Simulation summary

## γ-Ni2SiO4
r2SCAN+U results
mean atomic volume: 9.3 Å^3/atom
measured: volume = 9.30 Å³/atom (293 K, diffraction)

## InTiWN2 [C2/m, #12]
r2SCAN results
mean atomic volume: 13.3 Å^3/atom

## BiAl3O6 [R-3, #148]
r2SCAN+rVV10 results
mean atomic volume: 11.3 Å^3/atom

## BiMnRhSe4 [P2/c]
r2SCAN+rVV10 results
mean atomic volume: 22.5 Å^3/atom